DFT results

| compound | space group | system | theory | result | measured |
|---|---|---|---|---|---|
| Cs2K2ZnP2 | R-3m | - | DFT (r2SCAN) | unit-cell parameter a 6.034 Å; cell length c 25.78 Å; D_calc 2.888 g cm⁻³; average nearest-neighbor distance ⟨d_NN⟩ 2.882 Å; shortest P nearest-neighbour distance 2.199 Å; longest center-to-vertex distance in the P coordination polyhedron 2.199 Å | - |
| HfTiTe4 | P2/m | at 4.5 GPa | HSE06+D3(BJ) | lowest ω_opt(Γ) (< 0 if imaginary) 89.95 cm⁻¹ | - |
| awaruite (Ni3Fe) | - | -1.2% biaxial strain in the (001) plane | MACE-MPA-0 (machine-learned potential) | atomic volume 11.0 Å3/atom | unstrained Ni3Fe (Pm-3m): volume 11.14 Å³/atom (diffraction) |
| Mg2Ta2Ti | I4/mmm | - | DFT (PBEsol) | lowest ω_opt(Γ) (< 0 if imaginary) 49.23 cm⁻¹ | - |